DFT results

* Pd2Se3 in P21/m, no spin: r2SCAN+rVV10 volume 24 Å³ per atom
* Hf2Fe3Si in P63/mmc: r2SCAN meta-GGA volume 14 Å³ per atom
* CuP15 in P-1, no spin: r2SCAN meta-GGA volume 22 Å³ per atom
* BaNiO2 in Cmcm: r2SCAN+rVV10 volume 16 Å³ per atom [expt.: volume 15.58 Å³/atom (diffraction)]